r2SCAN meta-GGA run on ScTi4N5 in Immm, No. 71 finished: r2SCAN superconducting gap anisotropy on the Fermi surface = 52 %, coherence length ξ of the defect-free superconductor calculated with the r2SCAN functional = 59 nm, defect-free London length λL with the r2SCAN functional = 42 nm, r2SCAN-calculated λ × mean-squared phonon energy = 1154 meV², r2SCAN logarithmically averaged phonon energy ħω_log = 32.6 meV
r2SCANh run on orthorhombic CaZrO3 in Pnma (remark: without LO-TO splitting) finished: top zone-centre optical mode = 782 1/cm
r2SCAN meta-GGA run on (01-12) Ag3Au2Sn surface in R32, No. 155 finished: work function φ = 4.57 eV
Boltzmann equation in r2SCAN run on SrZn2N2 in P-3m1, No. 164, temperature: 300, grain: 1 finished: average κL at 300 K (BTE, r2SCAN) = 8.59 W/(m·K), lattice thermal conductivity along the least conductive direction at 300 K (BTE, r2SCAN) = 8.43 W/(m·K), ratio of largest to smallest principal lattice thermal conductivity at 300 K from the phonon Boltzmann equation at the r²SCAN level = 1.06, mean relative spectral width of the phonon modes at 300 K from Boltzmann transport theory at the r²SCAN level = 3.22 %, r2SCAN BTE coherent share of κ_lat at 300 K = 2.77 %, orientationally averaged lattice thermal conductivity κ_lat for 1 nm grains at 300 K from the Boltzmann transport equation with r2SCAN = 1.06 W/(m·K)
vdW-DF-cx run on HfMoGe in Pnma, No. 62 finished: ΔEf = -0.59 eV/atom
r2SCAN meta-GGA run on Li3Ti4O8 in R-3m, No. 166 finished: −ε1/ε2 at 633 nm = 0.23, reflectivity R(λ = 633 nm) = 36 %, average interband ε2 from 800 to 2500 nm = 13.9, volume-normalized absorption cross-section of a small spherical particle in water, averaged over λ = 700–1350 nm = 14.77 μm² per μm³, volume-normalized absorption cross-section of a small spherical particle in water, averaged over λ = 400–700 nm = 10.8 μm² per μm³
r2SCAN, for the best-conducting or the mean polarisation run on Ti5CuBi3 in P63/mcm, No. 193 (remark: above a zero of ε1 at 1.53 eV that is too damped to count) finished: first plasmon energy Ep (best-conducting or mean polarisation) = 16.54 eV
r2SCAN meta-GGA run on (011) BaCa2RhO5 surface in Immm, No. 71 finished: E_surf = 1.01 J/m²
r2SCAN meta-GGA run on CdAl5O8 in F-43m, No. 216 finished: density = 4.40 g/cm^3, energy relative to competing phases = 307 meV atom⁻¹, cohesive energy = 5.72 eV/atom, D(EF) = 0.09 per eV per atom
r2SCAN meta-GGA run on LiSi2N3 in Cmc21, No. 36 finished: shear modulus G = 132 GPa, Young's modulus of elasticity = 314 GPa
anisotropic Eliashberg theory in r2SCAN run on Y4N3 in R-3m, No. 166 finished: anisotropic Eliashberg Tc (r2SCAN, with any spin-orbit correction) = 0.0 K
r2SCAN meta-GGA run on TiNi2 in Fd-3m finished: density = 7.47 g/cm^3, energy relative to competing phases = 100 meV atom⁻¹, cohesive energy = 5.01 eV/atom, D(EF) = 1.01 per eV per atom
r2SCAN+U, with HSE06's ε∞ run on LaMo2O6 in P21, No. 4 finished: wavenumber of the highest vibrational mode at the Brillouin zone center with TO–LO splitting = 756 1/cm, highest principal index of refraction = 2.41
r2SCAN meta-GGA run on Co2CuGe2 in Pmma, No. 51 finished: hyperbolic window width ΔE = 0.00 eV, metric chroma (C*) = 2, lightness in CIE L*a*b* colour space = 71.3, a* (CIE 1976 L*a*b*) = 2, b* = 2, minimum ħω_p over polarizations = 3.08 eV
r2SCAN+rVV10 run on AgZn3GaS5 in P1, No. 1 finished: shear modulus G = 29 GPa, Young's modulus of elasticity = 77 GPa
r2SCAN meta-GGA run on Fe5Co4Ge in C2/m, No. 12 finished: shear modulus G = 109 GPa, Young's modulus of elasticity = 274 GPa
r2SCAN meta-GGA run on margarosanite (Ca2PbSi3O9) finished: cell volume per atom = 13.1 Å³ per atom [experiment: volume = 13.24 Å³/atom (diffraction)]
r2SCAN meta-GGA run on (010) B33 ZrNi surface in Cmcm, No. 63, nonmagnetic calculation finished: work function φ = 3.64 eV
r2SCAN+rVV10 run on K3In4Bi4 in Immm finished: shear modulus G = 7 GPa, Young's modulus of elasticity = 19 GPa
r2SCAN+rVV10 run on Th5CoSb3 in P63/mcm, No. 193 finished: ωp,mid/ωp,max (principal values) = 0.51, flat-surface absorptance averaged over the solar spectrum = 44 %, visible light transmittance of a film 200 nm thick = 0.00 %, −ε1/ε2 at 555 nm = 0.00, reflectivity R(λ = 555 nm) = 50 %, difference in %R between polarizations (λ = 555 nm) = 6 points
r2SCAN+U run on Hg2WO4 in C2/c, No. 15 finished: density = 9.40 g/cm^3, energy relative to competing phases = -28 meV atom⁻¹
r2SCAN meta-GGA run on Ca2Nb2O7 in P-1, No. 2 finished: a-axis lattice thermal conductivity at 300 K (r2SCAN, phonon BTE) = 2.24 W/(m·K), lattice thermal conductivity along the b axis at 300 K (BTE, r2SCAN) = 2.86 W/(m·K), lattice contribution to the c-axis thermal conductivity at 300 K from Boltzmann transport theory at the r2SCAN level = 1.70 W/(m·K), phonon mean free path at 50% cumulative lattice thermal conductivity at 300 K (BTE, r2SCAN) = 8.0 nm, direction-averaged phonon thermal conductivity of the isotopically pure crystal at 300 K from the Boltzmann transport equation with r2SCAN = 2.20 W/(m·K), 4-phonon to total scattering rate ratio for heat-carrying modes (phonon BTE, r2SCAN, 300 K) = 15.1 %
r2SCAN meta-GGA run on Cu3AsSe2S2 in Pmn21 finished: ΔEf = -0.24 eV/atom
HSE06 hybrid DFT run on BiTiNbO6 in P1 finished: ε(0) = 38.8
AMSET (on r2SCAN's bands) run on BaAl2Se4 in Cccm, No. 66 finished: electron drift mobility in the photodiode = 24.4 cm2/V·s, hole drift mobility in the photodiode = 8.4 cm2/V·s
r2SCAN meta-GGA run on Fe4CoAl2 in R-3m, No. 166 finished: density = 6.67 g/cm^3, energy relative to competing phases = 72 meV atom⁻¹, cohesive energy = 4.56 eV/atom, D(EF) = 0.71 per eV per atom
r2SCAN meta-GGA run on Zr3TlN in Pm-3m, No. 221 finished: cell volume per atom = 18.4 Å³ per atom
r2SCAN+rVV10 run on CrPS3 in C2/m, No. 12 finished: largest local moment = 2.70 Bohr magnetons, μ_0M_s = 0.37 T, energy of the lowest non-ferromagnetic order relative to the ferromagnetic state = 3 meV per magnetic atom
the spin-polarised Bethe-Salpeter equation (on G0W0's levels from HSE06) run on Ba2NiWO6 in Fm-3m finished: BSE energy of the first d-d exciton = 1.14 eV
Meep, on r2SCAN run on YSc2Pd3 in P4/mmm finished: contrast of the reticle's dense line/space pattern = 93.0 %, best focus (BF) difference between two pitches on the photomask = 10.0 nm
HSE06, intrinsic part, bands filled at 300 K run on CsPt2Te3 in R-3m, No. 166 finished: spin Hall conductivity (HSE06) = -4 ħ/e S/cm, HSE06 intrinsic SHC for a spin current polarized along its flow direction = 4 ħ/e S/cm
r2SCAN meta-GGA run on (012) Ti3MoB4 surface in Pm, No. 6 finished: E_surf = 3.08 J/m²